Calculations on Si3C5 (#156) with GFN1-xTB (tight binding) yield a volume per atom of 9.9 Å³ per atom.
With PBEsol, we obtain for vacancy-ordered double perovskite Rb2PtI6 a volume per atom of 38.3 Å³ per atom. As measured, it has a volume of 39.20 Å³/atom (diffraction).
With PET-MAD-S 1.6+D3(BJ) (machine-learned potential), we obtain for Mg3ZnF8 (Immm) a volume per atom of 10.9 Å³ per atom.
With PBE, we obtain for D0a TaNi3 a volume per atom of 12.4 Å³ per atom. Measurements on TaNi3 (Pmmn) find a volume of 12.22 Å³/atom (diffraction).